Simulation summary

According to r²SCAN, MgVGe [P4/nmm, No. 129] (pressure: 4 GPa) has a theoretical bandgap energy of 0.00 eV.

According to HSE, Ag3SO4F [P-43m, No. 215] has a theoretical bandgap energy of 2.62 eV.

According to mBEEF, Pb3Sn2Se4Te [R3m, No. 160] (remark: doubtful: the cell's symmetry or starting geometry may have kept it from a lower structure) has a theoretical bandgap energy of 0.44 eV.

According to PBE0, Hg6S2Se3Te [P3m1] (remark: doubtful: the run may have ended in a false, metastable or unconverged electronic or spin state) has a theoretical bandgap energy of 0.75 eV.

According to M05, Mg2Zn2S3Te [R3m, No. 160] (biaxial ε_∥ = +1.5%, (0001) plane) has a theoretical bandgap energy of 2.24 eV.

According to r2SCAN+D3(BJ)-ATM, CaGaAsO [P63mc, No. 186] has a theoretical bandgap energy of 2.10 eV.

At the HISS level, MgHg6Te7 [R3m, No. 160] (under uniaxial strain of +1.6% in the [0001] direction, other dimensions fixed) shows a theoretical bandgap energy of 0.43 eV.

At the HISS level, NiRhCu8 [P2/m, No. 10] shows a theoretical bandgap energy of 0.00 eV.

At the evGW@r2SCAN level, Na2YScS4 [P-3m1, No. 164] shows a theoretical bandgap energy of 4.24 eV.

According to HSE, AuAlS2 [I-42d, No. 122] has a theoretical bandgap energy of 1.90 eV.

According to r2SCAN+D4, In2Al4P3As3 [P3m1, No. 156] has a theoretical bandgap energy of 1.06 eV.

At the OFR2 level, CoGaGe [F-43m, No. 216] shows a theoretical bandgap energy of 0.00 eV.

According to HSE, RbNCO [R3m, No. 160] has a theoretical bandgap energy of 5.63 eV.

According to SOGGA11, YTeBr [Pmmn, No. 59] (biaxial ε_∥ = +2%, (001) plane) has a theoretical bandgap energy of 1.71 eV.

According to B3PW91, SnSi5 [P3m1, No. 156] (biaxial ε_∥ = +3%, (0001) plane) has a theoretical bandgap energy of 1.19 eV.

According to GGA-PBEsol, KAlSbH [R3m] has a theoretical bandgap energy of 1.71 eV.

According to HISS, Ca3SnS4 [Pmmm, No. 47] (in the Ca3GeS4 lattice) has a theoretical bandgap energy of 0.56 eV.

According to HSE, gamma-TeO2 [P212121, No. 19] has a theoretical bandgap energy of 4.25 eV. Experiment gives TeO2 (α, P41212) an optical gap of 3.75 eV.

According to HISS+SOC, TaSe2 [P-6m2] (-3% biaxial strain in the (0001) plane, other dimensions held) has a theoretical bandgap energy of 0.00 eV. As measured, unstrained TaSe2 (P63/mmc) has a band gap of 0 eV (a metal, no gap).

According to GGA-PBEsol, Zr2Hf3Ir [R-3m, No. 166] has a theoretical bandgap energy of 0.00 eV.

At the r2SCAN+rVV10 level, NbCo2B4 [Immm, No. 71] shows a theoretical bandgap energy of 0.00 eV.

At the LDA level, SiGe [Pmma, No. 51] shows a theoretical bandgap energy of 0.26 eV. In experiments on Si0.5Ge0.5 (alloy, amorphous), the optical gap is 1.45 eV (film, hydrogenated a-Si,Ge:H, about 50 at.% Ge, glow discharge, Tauc plot).

At the HSE level, Ni3Cu2Ge [Cmmm, No. 65] shows a theoretical bandgap energy of 0.00 eV.

At the B3LYP level, ZnIn2SiO6 [R3, No. 146] shows a theoretical bandgap energy of 3.99 eV.

At the B3LYP level, ZnAl2Te4 [P-42m] shows a theoretical bandgap energy of 2.70 eV.

According to HSE, Mg3HgTe4 [Pm, No. 6] has a theoretical bandgap energy of 1.86 eV.

According to Hartree-Fock+SOC, CdAt2 [R-3m, No. 166] (pressure: 2 GPa) has a theoretical bandgap energy of 6.59 eV.

At the MS1 level, Pb5SSeTe3 [R3m, No. 160] shows a theoretical bandgap energy of 0.64 eV.

According to DD-r2SCANH, ZnAl2GeO6 [R3] (on the lattice of ZnAl2SnO6) has a theoretical bandgap energy of 6.35 eV.

According to AM05, Zr2V3Mn [R-3m, No. 166] has a theoretical bandgap energy of 0.00 eV.

According to GGA-PBEsol, Sr2ZnO3 [Immm] has a theoretical bandgap energy of 1.08 eV.

According to LMBJ, SnHg4Se5 [I-4, No. 82] has a theoretical bandgap energy of 0.98 eV.